Computed values

intermetallic PtNi2Cu3 (010) (Cm, #8), 3.9 Å thick film by r2SCAN (remark: doubtful) => net magnetic moment μ 0.32 μB per atom
intermetallic RhCoNiAl3 (110) (P4mm, #99), 6.2 Å thick film by BEEF-vdW => net magnetic moment μ 0.02 μB per atom
Fe3Si4 (C2/m) by MS1 => net magnetic moment μ 0.69 μB per atom
USeTe (Pnma, #62) by LDA => net magnetic moment μ 0.67 μB per atom [experimental value: saturation moment per atom 0.54 μB (magnetisation)]